Formula & Space group & Case & Functional & Remark & Result & lab value \\
\hline
Ga4NiS4Si & I-4 & - & DFT-r2SCAN & - & G-modulus 41.2 GPa; Young modulus 106 GPa & - \\
YCu7O12 & Im-3 & - & DFT-r2SCAN & - & calculated Eg^dir 0.66 eV & - \\
AuLi2Tl & Fm-3m & - & DFT-PBE & - & average volume per atom 17.7 A^3/atom & AuLi2Tl (F-43m): volume 17.56 Å³/atom (diffraction) \\
FeNiO5P & C2/c & double counting: following, kelvin: 600 & PBEsol+DMFT at 600 K, paramagnetic & - & gap in the paramagnetic DMFT spectral function 4.4 eV; maximum single-axis long-lived local moment of the paramagnetic phase from DMFT 4.7 μB; largest unscreened (instantaneous) local moment along one axis within DMFT 4.77 μB & - \\
orthorhombic GaLaO3 & - & - & DFT-r2SCAN & - & ρ 7.21 g/cc; energy relative to competing phases -16 meV atom⁻¹; E_coh per atom 6.02 eV per atom & density 7.208 g/cm³ (perovskite, from unit-cell volume) \\
Zr3N4 & P21/m & - & DFT-PBE & - & ρ 4.77 g/cc; energy relative to competing phases 97 meV atom⁻¹; E_coh per atom 7.11 eV per atom & Zr3N4 (cubic (c-Zr3N4), I-43d): density 7.15 g/cm³ \\
La3SiSn2 & C2/c & - & DFT-r2SCAN & - & ρ 6.25 g/cc; energy relative to competing phases 44 meV atom⁻¹; E_coh per atom 4.67 eV per atom; total DOS at the Fermi energy 0.73 per eV per atom & - \\
B4SSe5 & P2_1/m & - & r2SCAN+rVV10 & - & E_form -0.18 eV per atom & - \\
PbSb2O6-type CaO6Sb2 & P-31m & - & AFQMC on cohesion (against r2SCAN) & - & cohesive energy correction ΔE_coh from AFQMC -0.06 eV per atom & - \\
AuHg2O4Tl & I4/m & element: Au & PBEsol+U+V (U and V by linear response) & - & largest atomic magnetic moment from PBEsol+U+V 0.00 μB & - \\
Na2O3P & P-31m & - & r2SCAN+rVV10 & - & average volume per atom 11.7 A^3/atom & - \\
RbYCl4 & P-1 & - & r2SCAN0 & - & calculated Eg 7.43 eV & - \\
As4Pa2Zn & I-42d & - & DFT-r2SCAN & - & ρ 8.85 g/cc; energy relative to competing phases 195 meV atom⁻¹; E_coh per atom 4.39 eV per atom & - \\
BO5Pd2Ti & P4/nmm & without spin polarization & DFT-r2SCAN & - & E_form -1.71 eV per atom & - \\
BaCu2Sn2 & C2/m & compare: mixture & RPBE & - & V0 (RPBE) 25.77 A^3/atom; RPBE formation energy -0.330 eV per atom & - \\
OSr & Pm & - & DFT-r2SCAN & - & net spin moment 0.00 μB/atom & - \\
O5Pb2Rb2 & C2/m & - & DFT-HSE06 & - & calculated Eg 1.79 eV & - \\
BaCu2SnSe4 & Ama2 & - & DFT-PBE & - & average volume per atom 27.3 A^3/atom & volume 26.37 Å³/atom (298 K, diffraction) \\
Br2Pb & Cmce & - & DFT-PBE & - & average volume per atom 42.6 A^3/atom & Br2Pb (Pnma): volume 30.34 Å³/atom (diffraction) \\
AgCuS & Cmcm & - & r2SCAN+rVV10 & - & ρ 6.35 g/cc; energy relative to competing phases 30 meV atom⁻¹; E_coh per atom 3.62 eV per atom & density 6.26 g/cm³ (stromeyerite, from X-ray cell) \\
Ru(CN)2 & P-31m & - & DFT-r2SCAN & - & ρ 3.91 g/cc; energy relative to competing phases 448 meV atom⁻¹; E_coh per atom 5.78 eV per atom & - \\
Cr2KSe4Tl & P2/m & - & DFT-r2SCAN & - & ρ 5.85 g/cc; energy relative to competing phases -2 meV atom⁻¹; E_coh per atom 3.43 eV per atom & - \\
CoNaO4Rb2 & I-42m & - & DFT-PBE & - & ρ 3.24 g/cc; E_coh per atom 3.64 eV per atom & - \\
AlCl4Hg3 & P-1 & - & r2SCAN+D4 & - & average volume per atom 27.4 A^3/atom & - \\
OsPTi & Ima2 & - & DFT-r2SCAN & - & net spin moment 0.00 μB/atom & - \\
AgTe2Y & P-3m1 & - & DFT-HSE06 & - & calculated Eg^dir 1.80 eV & - \\
O7P2V & C2/c & - & r2SCAN+U & - & average volume per atom 12.1 A^3/atom & volume 12.21 Å³/atom (diffraction) \\
B2ReW & Amm2 & without spin polarization & DFT-r2SCAN & - & E_form -0.22 eV per atom & - \\
N2TaTi & R-3m & - & DFT-r2SCAN & - & E_form -1.49 eV per atom & - \\
Nd2Fe14Co3C3 & R-3m & - & DFT-r2SCAN & 4f moments left out & largest local moment 3.03 μB; volume magnetization μ0M 1.73 T; abs(P(EF)) 38 %; energy change from FM to the most stable non-FM ordering 123 meV per magnetic atom & - \\
CoIrGe2 & P21/m & - & DFT-r2SCAN & - & ρ 11.41 g/cc; energy relative to competing phases 30 meV atom⁻¹; E_coh per atom 5.11 eV per atom; total DOS at the Fermi energy 0.30 per eV per atom & - \\
Fe5Ti & F-43m & double counting: fixed, kelvin: 600 & PBEsol+DMFT at 600 K with a fixed double counting, paramagnetic & - & gap in the paramagnetic DMFT spectral function 0.0 eV; maximum single-axis long-lived local moment of the paramagnetic phase from DMFT 2.5 μB; largest unscreened (instantaneous) local moment along one axis within DMFT 2.75 μB & - \\